Simulation summary

| compound | symmetry | functional | bulk elastic modulus [GPa] | experiment |
|---|---|---|---|---|
| F1 O1 V1 | P2₁/m | r2SCAN+U+rVV10 | 172 | - |
| Cu(IO3)2 | P21 | r2SCAN+U | 37 | - |
| Ca2 Ge1 Sn1 Te4 | Cmmm | r2SCAN+rVV10 | 46 | - |
| SnO | P213 | r2SCAN+rVV10 | 46 | SnO (P4/nmm): bulk modulus 35 GPa |
| Cd1 Mg1 Sb4 | C2 | r2SCAN+rVV10 | 35 | - |
| Cu6 O5 Rb4 | P6₃/m | r2SCAN+U | 25 | - |
| Ag2 Ge1 S3 | Cmc2₁ | DFT (r2SCAN) | 56 | - |
| Cu1 Te2 Tm1 | P3m1 | r2SCAN+rVV10 | 59 | - |
| Be1 Mg3 S4 | I4̄2m | DFT (r2SCAN) | 68 | - |
| wurtzite LaN | - | DFT (r2SCAN) | 89 | LaN (Fm-3m): bulk modulus 135.5 GPa (powder, high-pressure XRD) |
| C1 Ge1 Ru2 Y1 | Cmcm | DFT (PBEsol) | 186 | - |
| Ge13 S3 Te10 | R3 | r2SCAN+rVV10 | 36 | - |
| Nb2 O3 W1 | P4/mmm | DFT (r2SCAN) | 278 | - |
| Bi2 Sb2 Sn1 | P3̄m1 | DFT (r2SCAN) | 31 | - |
| B4 Re1 W1 | Pmm2 | DFT (r2SCAN) | 331 | - |
| Ca2 Na7 Pd1 | P4/mmm | DFT (r2SCAN) | 12 | - |
| Be1 Te1 | F4̄3m | DFT (r2SCAN) | 59 | bulk modulus 66.8 GPa |
| Al1 Mo1 O3 | P2₁/m | r2SCAN+U | 126 | - |
| Ag1 O4 Pt1 Rh1 | Imma | DFT (r2SCAN) | 167 | - |
| Hf3ZrBe2Ge2Te2 | P-6m2 | r2SCAN+rVV10 | 126 | - |
| orthorhombic Y₂TiO₅ | Pnma | DFT (r2SCAN) | 148 | - |
| Dy2 Li1 Si2 | P4/mbm | DFT (PBEsol) | 74 | - |
| Ba1 Mg1 O6 Sn2 | C2/m | DFT (r2SCAN) | 87 | - |
| Ba1 Cu6 O4 | I4₁22 | r2SCAN+U | 76 | - |